Calculated properties

Crystal, Space group, observed, Functional, Result
Al2Se3, No. 9, "band gap 3.1 eV, band gap 3.1 eV (α, monoclinic)", DFT-HSE06, calculated Eg^dir 2.94 eV; calculated Eg^SOC 2.90 eV
Cd3Se2S, No. 9, -, DD-RSH-CAM with spin-orbit coupling, calculated bandgap 2.09 eV
Sb2AsS2, No. 12, -, HSE06 with spin-orbit coupling, calculated bandgap 0.59 eV
(011)-oriented GaAsO4 surface, No. 20, -, DFT-r2SCAN, γ_surf 0.79 J/m²